Simulation summary

[MACE-MPA-0 (machine-learned potential)] 1T-vanadium ditelluride (remark: doubtful: it includes the strain energy of another functional's geometry): formation energy = -0.3 eV per atom
[DFT-LDA] V2CP MAX phase (P63/mmc), Cr substituting for V, 6.25% Cr: density of states within about 0.4 eV of the Fermi level = 0.505 states/eV per atom, net spin moment of the cell = 0.000 μB, largest spin moment on one atom = 0.000 μB
[GGA-PBEsol] TaNbAsP (#44), (100) face, 10.1 Å film: work function = 4.8 eV
[GGA-PBE] 1T-nickel ditelluride: volume = 23 Å³ per atom; vs measured: volume 22.94 Å³/atom (diffraction)
[rev-vdW-DF2] WSTe (P-3m1), sheet, 1 layer: cleavage energy = 0.4 J/m²
[PET-OMat-S (machine-learned potential)] PtNiSi2 (P4mm): volume = 13 Å³ per atom
[DFT-LDA] Sc2InAlO6 (#146), Ti_Al center, 1 in 4: net spin moment of the cell = 0.926 μB, largest spin moment on one atom = 0.446 μB
[PET-MAD-S 1.6 (machine-learned potential)] Al6P3Sb2As (C2): formation energy = -0.5 eV per atom
[rVV10] wurtzite CdSe (P63mc), (10-10) surface, 14.8 Å film: ionization energy = 5.6 eV; vs measured: CdSe (P63mc): ionisation energy 6.62 eV (photoemission)
[PET-OMat-S (machine-learned potential)] In2GaN3 (#8): elastic Debye temperature = 437.6 K
[GGA-PBE] CuAlTi2O6 (#146): volume = 10 Å³ per atom
[LAK] ordered CdSe0.75S0.25 (#215): theoretical widest gap near the Fermi level = 1.307 eV, theoretical gap between filled and empty levels = 1.307 eV
[r²SCAN] ordered Ta0.75Nb0.25C (#139), neutral v_C center (next to 1 Nb and 5 Ta), 32-atom cell: density of states within about 0.4 eV of the Fermi level = 0.308 states/eV per atom
[PBE+D3(BJ)] ordered W0.75Mo0.25S2 (#8), nanosheet, 1 layer: mean distance to the nearest neighbour = 2.408 Å, height between the outermost atoms = 3.148 Å, lattice constant a = 5.470 Å, lattice constant b = 6.315 Å
[GGA-PBE] tantalum disilicide (#151), Zr_Ta center, 1 in 9: density of states within about 0.4 eV of the Fermi level = 0.286 states/eV per atom
[revPBE] w-BN (P63mc): theoretical widest gap near the Fermi level = 5.236 eV, theoretical gap between filled and empty levels = 5.236 eV; vs measured: BN (hexagonal, P63/mmc): band gap 6.0 eV
[GGA-PBE] ordered GeTe0.25Se0.75, nanosheet: ionization energy = 4.4 eV
[GGA-PBEsol] Au2In3Sn (#166): volume = 24 Å³ per atom
[GGA-PBEsol] KNaNb2O6 (R3) (remark: doubtful: it includes the strain energy of another functional's geometry): energy of mixing from NaNbO3 and KNbO3 in the R3c structure = 11.44 meV/atom
[SevenNet-l3i5 (machine-learned potential)] BaCuP (#194), neutral H_i center, 24-atom cell, from the pure elements: formation energy = 0.0 eV
[PBE0] 4H-zinc sulfide (#186), neutral v_S center (site 1 of 2), 32-atom cell: theoretical widest gap near the Fermi level = 3.251 eV, theoretical gap between filled and empty levels = 3.251 eV; vs measured: undoped ZnS (4H, P63mc): band gap 3.85 eV
[DFT-LDA] Hf3Zr3C4N2 (#150): density of states within about 0.4 eV of the Fermi level = 0.301 states/eV per atom
[GGA-PBEsol] CsCl-type YCu, (110) face, 9.7 Å film: surface energy = 1.2 J/m²
[GGA-PBE] PdNi (#187), (11-20) face, 6.8 Å film (remark: doubtful): density of states within about 0.2 eV of the Fermi level = 1.636 states/eV per atom
[DFT-LDA] GaAl2As3 (#71), (001) face, 11.2 Å film: work function = 4.7 eV
[PET-OMat-S (machine-learned potential)] Li6Cl4IBr (#65): volume = 20 Å³ per atom
[GGA-PBEsol] YZrRu2Cu2 (#156): lattice constant a = 5.156 Å, lattice constant c = 8.411 Å, density = 8.736 g/cm³, mean distance to the nearest neighbour = 2.682 Å, mean distance from Y to its 16 nearest neighbours = 3.082 Å
[GGA-PBE] NiPSeS2, nanosheet (remark: not the ground state): ionization energy = 5.1 eV
[GGA-PBEsol] NbB2 (Cmmm): density of states within about 0.4 eV of the Fermi level = 0.325 states/eV per atom, Drude plasma energy (mean over directions) = 8.478 eV, resistivity times mean free path, ρλ (mean over directions) = 6.069 10⁻¹⁶ Ω m²
[GGA-PBEsol] Hf4Si4P2ICl (#107): density of states within about 0.4 eV of the Fermi level = 0.239 states/eV per atom, energy of mixing from Hf2Si2PI and Hf2Si2PCl in the P4mm structure = 25.34 meV/atom
[GGA-PBE] Cs2Tl2Cl3F3 (R3m), neutral Tl vacancy (site 2 of 2), 30-atom cell (remark: doubtful: the moment doesn't fit the electron count, so bands are partly filled on this k-mesh): theoretical widest gap near the Fermi level = 1.625 eV, theoretical gap between filled and empty levels = 0.000 eV
[r2SCAN+rVV10] zinc-blende AlP (F-43m), (110) surface, 3.9 Å film: ionization energy = 6.3 eV